Formula & Space group & System & Functional & Remark & Theoretical VBM–CBM gap [eV] & lab value \\
\hline
tetragonal Si$_{5}$C$_{3}$Ge$_{2}$ & I$\bar{4}$m2 & +1.2% uniaxial deformation along [001] & GGA-PBE & - & 0.00 & - \\
hexagonal Zn$_{3}$Cs$_{2}$N$_{2}$Te & P6/mmm & - & LDA & - & 0.67 & - \\
Mg4ZnCdO6 & Pm & +1% biaxial strain in the (001) plane, other dimensions held & PBE0 & - & 4.73 & - \\
Li8PbGeO8 & Amm2 & - & PBEsol0 & - & 4.15 & - \\
2H graphite (carbon) & - & -1% biaxial strain parallel to (0001) & LDA & - & 0.00 & unstrained C (graphite, P63/mmc): band gap 0.0 eV (0 K) \\
monoclinic WTaN$_{2}$ & Cm & (001) in-plane biaxial strain of +1.6%, no out-of-plane cell relaxation & GGA-PBEsol & - & 0.00 & - \\
trigonal GaYN$_{2}$ & P3m1 & (0001) in-plane biaxial strain of +2.4%, no out-of-plane cell relaxation & LDA (VWN) & - & 0.66 & - \\
orthorhombic ordered GeSe$_{0.5}$S$_{0.5}$ & Pmc2$_{1}$ & +2.4% biaxial strain parallel to (001) & GW (G0W0@PBEsol) & - & 1.55 & unstrained GeSe0.5S0.5 (alloy, Pnma): band gap 1.38 eV (polarised absorption and photoreflectance) \\
TiSnS4 & I-4 & -1.5% uniaxial strain along [001] & GW (G0W0@PBE) & - & 2.11 & - \\
hexagonal Ag$_{10}$YK & P6/mmm & -1.6% uniaxial deformation along [1$\bar{1}$00] & vdW-DF & - & 0.00 & - \\
BaC2 & I4/mmm & on the lattice of SrC2 & HSE06@PBE & - & 1.75 & - \\
rhombohedral AlCu$_{2}$Ir & R3m & at 2.5 GPa & r²SCAN & - & 0.00 & - \\
perovskite barium stannate & - & - & MS2 & - & 0.80 & band gap 2.97 eV (cubic perovskite, single crystal, 300 K, STEM-EELS) \\
orthorhombic WOS & Cmmm & +2% strain along [100], no Poisson relaxation & GGA-PBE & - & 0.00 & - \\
tetragonal niobium disulfide & P4$_{2}$/mnm & - & GGA-PBEsol & - & 0.00 & NbS2 (P63/mmc): band gap 0 eV (a metal, no gap) \\
monoclinic ordered Hf$_{0.75}$Ti$_{0.25}$S$_{2}$ & P2/m & using the Hf$_{3}$ZrS$_{8}$ cell parameters & LDA & - & 0.33 & - \\
monoclinic Mg$_{3}$GeO$_{4}$ & Cm & -1.5% biaxial strain parallel to (010) & rev-vdW-DF2 & - & 2.16 & - \\
Mg2ZnO3 & P-3m1 & +1.6% uniaxial strain along [1-100] & GLLB-SC & - & 5.53 & - \\
orthorhombic ordered Mg$_{0.25}$Cd$_{0.25}$Zn$_{0.5}$O & Amm2 & +1.6% strain along [010], no Poisson relaxation & HSE06@PBE & - & 2.26 & - \\
rhombohedral AlYSc$_{2}$O$_{6}$ & R3 & - & GW (G0W0@PBE) & - & 6.59 & - \\
MgZn5O6 & R3 & at 6 GPa & HSE06@PBE & - & 3.00 & - \\
3C-silicon carbide & F$\bar{4}$3m & (001) in-plane biaxial strain of +2%, no out-of-plane cell relaxation & MS2 & - & 1.50 & unstrained SiC (cubic 3C zincblende, F-43m): band gap 2.4 eV \\
tetragonal Ti$_{2}$SrPbO$_{6}$ & P4mm & using the BaSrTi$_{2}$O$_{6}$ cell parameters & PBE+U & doubtful & 2.14 & Pb0.5Sr0.5TiO3 (alloy): optical gap 3.55 eV (film) \\
Ti3IrSi4 & Pm & -2.25% uniaxial strain along [100] & r²SCAN+D3(BJ)-ATM & - & 0.00 & - \\
Al3GaSb2As2 & Pmm2 & - & HSE & - & 1.28 & - \\
rhombohedral ordered Al$_{1.5}$In$_{0.5}$O$_{3}$ & R3 & - & HSE06@PBE & - & 5.17 & - \\
monoclinic ordered Mg$_{0.375}$Zn$_{0.25}$Cd$_{0.375}$S & Pm & - & HSE06@PBE & - & 2.91 & - \\
rhombohedral ordered In$_{0.75}$Ga$_{0.25}$P & R3m & +2% uniaxial deformation along [0001] & GGA-PBE & - & 0.28 & In0.75Ga0.25P (P63mc): band gap 1.6 eV (nanostructure, 10 K, photoluminescence assigned to band-to-band emission) \\
In5P4Sb & I-4 & - & HSE06@PBE & - & 1.02 & - \\
orthorhombic ordered WGe$_{0.5}$Si$_{1.5}$ & Amm2 & - & GGA-PBEsol & - & 0.00 & - \\
PtZrS$_{2}$Se$_{2}$ & - & ultrathin sheet & HSE & - & 1.44 & - \\
TaNbC2 & R-3m & +2.4% biaxial strain in the (0001) plane & GGA-PBEsol & - & 0.00 & - \\